Calculated properties

1. HfPtNiZn (F-43m): r2SCAN+rVV10 formation enthalpy -0.70 eV/atom
2. ordered Mo₁.₅W₁.₅Ir₂Ni (Imm2): MACE-MPA-0 (machine-learned potential) Voigt–Reuss–Hill shear modulus 92.02 GPa, isotropic Young's modulus in the Voigt–Reuss–Hill (VRH) scheme 250.8 GPa, Γ-point frequency of the computational cell's topmost phonon branch 172.8 cm^-1, formation energy referenced to the P-6m2 phases of Mo₃Ir₂Ni and W₃Ir₂Ni -2.408 meV/atom, Hill-averaged Poisson ratio 0.363, longitudinal sound velocity vl (polycrystalline) 5.082 km/s
3. US₂Cl₂ (R-3m): MS2 (remark: doubtful) hole effective mass mh* harmonically averaged over directions 4.231 m_e
4. ordered SnSe₀.₂₅S₀.₂₅Te₀.₅ (Pm): PBEsol hole effective mass mh* harmonically averaged over directions 0.207 m_e, Voigt–Reuss–Hill shear modulus 19.42 GPa, isotropic Young's modulus in the Voigt–Reuss–Hill (VRH) scheme 48.64 GPa, Γ-point frequency of the computational cell's topmost phonon branch 251.6 cm^-1, formation energy referenced to the Pmc21 phases of Sn₂STe and Sn₂SeTe 0.366 meV/atom, Hill-averaged Poisson ratio 0.252
5. Y₅Pt₂Ag (Fmmm), cobalt on the platinum site, site fraction 1/8: SevenNet-0 (machine-learned potential) ΔE_sub 2.17 eV
6. NbWSi₃C₅ (P3m1), tantalum on the niobium site, site fraction 1/4: PBEsol a-axis length 3.133 Å, lattice parameter c 13.51 Å, avg. dopant–NN distance (4 neighbors) 2.075 Å, change in average atomic volume 0.031 %
7. Ba₃Au(11-20) surface (R-3m), 6.9 Å thin film: r2SCAN average nearest-neighbor distance ⟨dNN⟩ 3.525 Å, film thickness measured between the outermost atomic centers 4.640 Å, separation of the closest pair of atoms 3.216 Å
8. CsTl3K4S4 (Pm): HSE06 hole effective mass mh* harmonically averaged over directions 1.616 m_e, median photon energy of the optical transitions 5.025 eV
9. Y₈PSe₄S₃ (R-3m), neutral sulfur vacancy defect, cell size N_atoms = 32: PBEsol density of states within about 0.4 eV of the Fermi energy 0.417 states/eV per atom
10. Sn₃O₄ (P2₁/c), iridium on the tin site (6-fold site), site fraction 1/12: r2SCAN (remark: doubtful: it includes the strain energy of another functional's geometry) ΔE_sub 3.55 eV
11. La₈P₃Se₅ (R-3m), neutral selenium vacancy defect (site 2 of 3), 32-atom cell, μi = μi(pure element): LDA (remark: doubtful: it includes the strain energy of another functional's geometry) defect formation energy 4.92 eV
12. rock-salt PuSb(001) surface, 15.4 Å thin film: r2SCAN net magnetic moment μ 2.51 μ_B/atom
13. Sr₄GeTeI₂ (P2/m), neutral germanium on the iodine site (site 1 of 2), 32-atom cell, μi = μi(pure element): PBEsol defect formation energy 3.25 eV
14. Sc2Ru3Ni (R-3m), neutral O interstitial, 24-atom cell: PBEsol density of states within about 0.4 eV of the Fermi energy 0.858 states/eV per atom
15. LaRuPdSi₂ (I-4m2): PBEsol density of states within about 0.2 eV of the Fermi energy 0.527 states/eV per atom, Voigt–Reuss–Hill shear modulus 83.75 GPa, isotropic Young's modulus in the Voigt–Reuss–Hill (VRH) scheme 209.4 GPa, C11 238.2 GPa, C12 118.0 GPa, C13 91.63 GPa
16. 6H-Ba₃CaRu₂O₉: r2SCAN (remark: not the ground state) a-axis length 5.913 Å, lattice parameter c 14.31 Å; vs measured: a = 5.9, c = 14.57 Å (diffraction)